First-principles data

| formula | symmetry | case | theory | remark | result | measured |
|---|---|---|---|---|---|---|
| Mg2BaS3 | Immm, No. 71 | - | DFT (PBEsol) | - | electron effective mass m* 0.43 m0 | - |
| BiNi4In4Sb3 | P-43m, No. 215 | - | MACE-MPA-0 (machine-learned potential) | - | lowest ω_opt(Γ) (< 0 if imaginary) 54.14 cm⁻¹ | - |
| Zr3S3Se2Te | Cm, No. 8 | biaxial ε∥ = +1.5%, (001) plane | r2SCAN+D3(BJ) | - | strain-induced change in total energy 4.808 meV atom⁻¹; average in-plane stress (tensile positive) 1.977 GPa | - |
| GaBP2 | R3m | -1.5% uniaxial strain along [1-100] | r2SCAN+D3(BJ) | - | strain-induced change in total energy 2.298 meV atom⁻¹; stress along the uniaxial loading direction (positive for tension) -3.179 GPa | - |
| BeK2RbCsAs2 | R3m, No. 160 | - | DFT (PBEsol) | - | polycrystalline longitudinal sound velocity 2.802 km/s; transverse acoustic velocity vT in polycrystalline form 1.371 km/s; θD from the mean sound velocity 137.8 K | - |
| InBr2I | P63/mmc, No. 194 | - | MACE-MPA-0 (machine-learned potential) | doubtful: it relaxed to a cell whose proportions differ from the given one's by over 8% | C11 15.81 GPa; C12 10.67 GPa; C13 12.31 GPa; C33 21.17 GPa; C44 -1.07 GPa | - |
| Al4In2P3Sb3 | P3m1, No. 156 | - | MACE-MPA-0 (machine-learned potential) | - | incompressibility 61 GPa | - |
| InZr3Hf2 | P4/mmm, No. 123 | - | DFT (PBEsol) | without LO-TO splitting | highest optical phonon frequency at Γ 173 cm⁻¹ | - |
| RuNiZnCa2 | Cm, No. 8 | - | DFT-LDA | - | density of states within about 0.4 eV of the Fermi energy 0.746 states/eV per atom; spin polarisation near the Fermi level -3.59 %; maximum spin magnetic moment on a single atom 0.219 μ_B | - |
| Ag3Sb | Pmmn | +1.5% biaxial strain in the (010) plane | r2SCAN meta-GGA | without LO-TO splitting | highest optical phonon frequency at Γ 139 cm⁻¹ | - |
| silicon phosphide (SiP) | R-3m, No. 166 | biaxial ε∥ = +1%, (0001) plane | PBEsol on HSE06 bands + spin-orbit coupling | - | direction-averaged μe at room temperature 213.8 cm²/(V s); electron mobility at room temperature averaged over directions in the strained plane 279.1 cm²/(V s) | - |
| VZr2HfN4 | Pmmm, No. 47 | in the HfZr2TiN4 lattice | HSE06 hybrid DFT | - | net spin moment 0.27 μB/atom | - |
| ordered Hg0.5Zn0.5S | Pna21, No. 33 | - | HSE06 hybrid DFT | - | theoretical E_gap 1.71 eV | - |
| Co2FeAl | Fm-3m | -0.75% uniaxial strain along [111] | HSE06 hybrid DFT | - | density of states within about 0.2 eV of the Fermi energy 0.332 states/eV per atom; spin polarisation near the Fermi level -15.37 %; maximum spin magnetic moment on a single atom 3.172 μ_B; strain-induced change in total energy 0.500 meV atom⁻¹; stress along the uniaxial loading direction (positive for tension) -2.555 GPa | CoFe0.5Al0.5 (Pm-3m): ordered moment 2.68 μB (film, 10 nm, for Fe, 300 K, XMCD sum rules) |
| gamma-P3N5 | Imm2 | -3% uniaxial strain along [100], other dimensions held | r2SCAN meta-GGA | - | theoretical E_gap 3.31 eV | P3N5 (amorphous): optical gap 5.1 eV (film, approximate value) |
| GeSi5C5Sn | P3m1, No. 156 | external pressure of 10 GPa | r2SCAN meta-GGA | - | density of states within about 0.4 eV of the Fermi energy 0.103 states/eV per atom | - |
| FeB2O4 | C2/c, No. 15 | - | PBEsol+DMFT | not the ground state | max. long-lived d moment (PM state) 3.876 μ_B; max. instantaneous d moment 3.892 μ_B | - |
| Al2CuIr | P-6m2, No. 187 | - | MACE-MPA-0 (machine-learned potential) | - | enthalpy of formation -0.39 eV atom⁻¹ | - |
| CaSrPCl | P3m1, No. 156 | - | r2SCAN meta-GGA | - | average volume per atom 31.3 Å³/atom | - |
| Rh9V2Ti | P-3m1, No. 164 | - | MACE-MPA-0 (machine-learned potential) | - | modulus of rigidity (Hill average) 135.3 GPa; VRH Young's modulus 343.7 GPa; maximum phonon frequency at Γ (simulation cell) 241.2 cm⁻¹; energy of mixing ΔE_mix (reference states: TiRh3 and VRh3, both in space group Pm-3m) 1.778 meV atom⁻¹; Poisson's ratio (Hill) 0.270; polycrystalline longitudinal sound velocity 6.371 km/s | - |
| ordered Ge0.5Si0.5O2 | Pmmm, No. 47 | - | PET-MAD-S 1.6 (machine-learned potential) | - | mean κ_lat (T = 300 K) 38.27 W/mK; average lattice thermal conductivity of the isotopically pure crystal at room temperature 39.96 W/mK | - |
| Fe3NiB2 | Fmm2 | - | HISS | - | net spin moment 1.40 μB/atom | - |
| ZrHfAsP | P63mc, No. 186 | - | r2SCAN meta-GGA | - | room-temperature resistivity 25.9 micro-ohm cm | - |
| Mo2Nb | Cmmm, No. 65 | in the WMo2 lattice | mBEEF | - | density of states within about 0.2 eV of the Fermi energy 0.509 states/eV per atom | - |